{"compound": "AgAl4 intermetallic", "space_group": "P-6m2", "method": "r2SCAN", "density of states within about 0.2 eV of the Fermi energy [states/eV per atom]": 0.345}
{"compound": "MAX-phase Mo2GaC", "system": "ε_biax = +2.4% in the (0001) plane", "method": "LDA", "density of states within about 0.2 eV of the Fermi energy [states/eV per atom]": 0.578}
{"compound": "W", "space_group": "Im-3m", "method": "r2SCAN+rVV10", "density of states within about 0.2 eV of the Fermi energy [states/eV per atom]": 0.386, "mean magnitude of the group velocity on the Fermi surface [10⁵ m/s]": 8.620, "polycrystalline shear modulus in the Voigt-Reuss-Hill approximation [GPa]": 162.5, "Young's modulus (Voigt–Reuss–Hill average) [GPa]": 419.6, "C11 [GPa]": 579.3, "C12 [GPa]": 213.0, "observed": "shear modulus 160.6 GPa (293 K), Young's modulus 407 GPa (bcc, 298 K), C11 533 GPa (bcc), C12 203 GPa (cubic, single crystal, 298 K)"}
{"compound": "CoZrSi2 (cobalt zirconium silicide)", "space_group": "Pmn21", "method": "r2SCAN+rVV10", "density of states within about 0.2 eV of the Fermi energy [states/eV per atom]": 0.428}
{"compound": "LaSc intermetallic", "space_group": "P4/mmm", "system": "ε_biax = -2% in the (001) plane", "method": "PBEsol", "density of states within about 0.2 eV of the Fermi energy [states/eV per atom]": 1.108, "mean magnitude of the group velocity on the Fermi surface [10⁵ m/s]": 3.842}
{"compound": "L12 TiZn3", "space_group": "Pm-3m", "system": "on the lattice of VZn3", "method": "rSCAN", "density of states within about 0.2 eV of the Fermi energy [states/eV per atom]": 0.707, "mean magnitude of the group velocity on the Fermi surface [10⁵ m/s]": 3.920, "spin polarisation near the Fermi level [%]": -5.96, "maximum local spin moment [μ_B]": 0.129}
{"compound": "TaPtSe4", "space_group": "P2/m", "method": "r2SCAN+rVV10", "density of states within about 0.2 eV of the Fermi energy [states/eV per atom]": 0.523}
{"compound": "ordered Hf0.2Ti0.8N", "space_group": "I4/m", "system": "ε_biax = -1.5% in the (100) plane", "method": "rev-vdW-DF2", "density of states within about 0.2 eV of the Fermi energy [states/eV per atom]": 0.441}
{"compound": "Nb4CN2", "space_group": "I4/mmm", "system": "ε_biax = -1.5% in the (001) plane", "method": "PBE", "density of states within about 0.2 eV of the Fermi energy [states/eV per atom]": 0.474, "strain energy per atom [meV/atom]": 11.45, "mean in-plane stress (negative in compression) [GPa]": -10.01}
{"compound": "RuNiSi4", "space_group": "R-3m", "system": "at 9 GPa", "method": "r2SCAN", "density of states within about 0.2 eV of the Fermi energy [states/eV per atom]": 0.283}
{"compound": "AuBiS2 (gold bismuth sulfide)", "space_group": "P3m1", "system": "in the unit cell of AuBiSe2", "method": "SCAN", "density of states within about 0.2 eV of the Fermi energy [states/eV per atom]": 0.232, "mean magnitude of the group velocity on the Fermi surface [10⁵ m/s]": 3.761}
{"compound": "AgInSe2 (silver indium selenide)", "space_group": "R-3m", "method": "optB88-vdW", "density of states within about 0.2 eV of the Fermi energy [states/eV per atom]": 0.381, "mean magnitude of the group velocity on the Fermi surface [10⁵ m/s]": 4.178}
{"compound": "Ag6ZnSn intermetallic", "space_group": "Pmm2", "system": "(100) biaxial strain, ε∥ = +2.4%, ε⊥ = 0", "method": "PBEsol", "density of states within about 0.2 eV of the Fermi energy [states/eV per atom]": 0.338, "mean in-plane stress (negative in compression) [GPa]": 4.795}
{"compound": "SiC", "space_group": "Pmma", "method": "PBEsol", "density of states within about 0.2 eV of the Fermi energy [states/eV per atom]": 0.191}
{"compound": "Ni4Mg3Si3 (nickel magnesium silicide)", "space_group": "Pm", "method": "LDA", "density of states within about 0.2 eV of the Fermi energy [states/eV per atom]": 0.261}
{"compound": "rock-salt VN", "space_group": "Fm-3m", "method": "PBE", "density of states within about 0.2 eV of the Fermi energy [states/eV per atom]": 0.872, "mean magnitude of the group velocity on the Fermi surface [10⁵ m/s]": 4.250, "polycrystalline shear modulus in the Voigt-Reuss-Hill approximation [GPa]": 156.8, "Young's modulus (Voigt–Reuss–Hill average) [GPa]": 403.4, "C11 [GPa]": 609.0, "C12 [GPa]": 166.4, "observed": "shear modulus 142 GPa (NaCl type), Young's modulus 380 GPa (cubic, 298 K); VN (Fm-3m): C11 533 GPa (film, line-focus acoustic microscopy); VN (cubic, Fm-3m): C12 142 GPa (epitaxial single-crystal film on MgO(001), 2.6 um thick, SAW velocity directional variation)"}